Simulation summary

| crystal | symmetry | functional | remark | result | observed |
|---|---|---|---|---|---|
| potassium metatantalate | No. 221 | optB88-vdW | - | computed least direct gap 2.80 eV | smallest direct gap 4.15 eV (295 K, spectroscopic ellipsometry) |
| K3CdB5O10 | No. 14 | DFT (PBEsol) | it relaxed far from the starting structure | formation energy -2.28 eV per atom | - |